First-principles data

LDA gives Pt2Cu3 (space group P-3m1) a density of states within about 0.2 eV of the Fermi energy of 0.913 states/eV per atom.
WC gives rock-salt BaTe (space group Fm-3m) (-1.5% uniaxial strain along [110]) (remark: doubtful) a CBM effective mass of 0.35 m0.
Experimentally, AgInO2 (R-3m) at ambient pressure has a volume of 14.63 Å³/atom (diffraction). PBE gives delafossite AgInO2 (P = 4 GPa) a V/N of 15 Å³ per atom.
PBEsol gives K2O6BrCl (space group R3m) a V/N of 17 Å³ per atom.
AM05 predicts that rock-salt NbC (space group Fm-3m) (+1.6% biaxial strain in the (111) plane) has an ab-plane ρ × λ of 7.318 10⁻¹⁶ Ω m², a ρλ figure of merit for c-axis transport of 6.966 10⁻¹⁶ Ω m², a strain-induced change in total energy of 9.728 meV per atom and a mean in-plane normal stress in the tension-positive convention of 8.942 GPa.
As measured, unstrained SiC (6-layer polytype, P63mc) has a volume of 10.36 Å³/atom (diffraction). PBEsol gives 6H-SiC (space group P63mc) (+1.6% biaxial strain in the (11-20) plane) a V/N of 11 Å³ per atom.
SevenNet-0 (machine-learned potential) gives tetragonal Al3CoNiPt (space group P4mm) a V/N of 13 Å³ per atom.
r2SCAN predicts that TaZr2TiN4 (space group P4/mmm) has a density of states within about 0.2 eV of the Fermi energy of 0.387 states/eV per atom, a modulus of rigidity (Hill average) of 166.2 GPa, a Hill Young's modulus E_H of 418.5 GPa, a stiffness matrix element C11 of 595.1 GPa, a stiffness matrix element C12 of 139.8 GPa and a stiffness matrix element C13 of 136.7 GPa.